We ran PET-OMat-S (machine-learned potential) on FeNb2PtSn2 (I-42d) ((100)-plane biaxial strain: -1.5%) (remark: without LO-TO splitting) and found that its ω_max(Γ) is 272 cm-1. We ran rVV10 on AsFO (P21) and found that its average volume per atom is 16.6 Å³/atom. When C2I4S2 (P21/c) is calculated with LDA (remark: doubtful: it includes the strain energy of another functional's geometry), the enthalpy of formation is 0.24 eV atom⁻¹. We ran MACE-MPA-0 (machine-learned potential) on Hf4Ta4SiGe3 (Amm2) (remark: without LO-TO splitting) and found that its ω_max(Γ) is 331 cm-1. We ran PBEsol+DMFT on AlCo2Fe2 (R-3m) and found that its largest screened d-shell local moment in the paramagnetic phase is 2.194 Bohr magnetons and its largest equal-time local magnetic moment of any d shell is 2.538 Bohr magnetons. When BiGaIn2S6 (Cm) is calculated with TASK, the reciprocal of the direction-averaged inverse hole effective mass is 0.916 m_0. We ran MACE-MPA-0 (machine-learned potential) on Na2Ga2O2SSe (Pm) (-2% biaxial strain in the (001) plane) and found that its E_strained − E_unstrained is 4.407 meV/atom and its average in-plane stress (tensile positive) is -1.814 GPa. We ran r2SCAN+D4 on KNaSe (P4/nmm) (remark: doubtful) and found that its reciprocal of the direction-averaged inverse hole effective mass is 1.404 m_0. When Cs3TaS2Se2 (Fmm2) is calculated with MACE-MPA-0 (machine-learned potential) (remark: without LO-TO splitting), the ω_max(Γ) is 405 cm-1. When Cu3O2Rb (P-3m1) is calculated with HSE06, the cell length a is 5.245 Å, the density is 4.024 g cm⁻³ and the nearest-neighbor distance averaged over all atoms is 2.104 Å. When CHgN2 (P21/c) ((010)-plane biaxial strain: +3%) is calculated with r2SCAN+SOC, the calculated electronic band gap is 2.34 eV. When ordered Cs0.25Rb0.75O (C2) is calculated with LDA, the enthalpy of formation is -1.22 eV atom⁻¹. When ordered Ta0.5Nb0.5Zn (P4/mmm) is calculated with PBEsol, the resistivity ρ at 300 K is 12.3 μΩ·cm. When As2CuNiSr2 (P-6m2) is calculated with GAM, the DOS near EF (about ±0.2 eV) is 0.560 states/eV per atom. When Fe2NbSb2V (P-4m2) is calculated with HSEsol+SOC (remark: doubtful: it includes the strain energy of another functional's geometry), the mixing energy relative to NbFeSb and VFeSb in the F-43m structure is 15.68 meV/atom. When IrNaS2 (P3m1) is calculated with PBEsol (remark: doubtful), the mean high-frequency relative permittivity is 9.540 and the direction-averaged n(0) is 3.089. We ran PBEsol on KIn2ClBr2 (I4/mmm) and found that its reciprocal of the direction-averaged inverse hole effective mass is 0.314 m_0, its arithmetic mean of the Voigt and Reuss shear moduli is 6.92 GPa, its modulus of elasticity (Hill average) is 18.60 GPa, its second-order elastic constant C11 is 29.47 GPa and its second-order elastic constant C12 is 22.54 GPa. When Rb4SeTe (R-3m) is calculated with PET-OMat-S (machine-learned potential), the second-order elastic constant C44 is 6.70 GPa, the VRH Poisson's ratio is 0.302, the longitudinal acoustic velocity (polycrystalline average) is 2.578 km/s, the transverse sound velocity vt of the polycrystalline aggregate is 1.373 km/s and the Debye temperature from elastic constants is 125.0 K. We ran PBEsol on Zn4AsPN6 (Cm) (-1% biaxial strain in the (010) plane) (remark: without LO-TO splitting) and found that its ω_max(Γ) is 945 cm-1. In experiments on unstrained La2MgO6Ti (P21/c), the volume is 12.10 Å³/atom (diffraction). We ran PBEsol on La2MgO6Ti (C2/m) (ε_[001] = +1.2%, uniaxial) and found that its average volume per atom is 12.0 Å³/atom. When Ba2S2SrTe (Cm) is calculated with PBEsol, the enthalpy of formation is -1.99 eV atom⁻¹. We ran MVS on AsClS (P3m1) and found that its electron effective mass is 0.43 m_0. When AgAu3Pd4 (R-3m) is calculated with LDA, the DOS near EF (about ±0.4 eV) is 0.794 states/eV per atom. We ran PBEsol on Al3Ga5C2O8 (P1) and found that its enthalpy of formation is -1.72 eV atom⁻¹.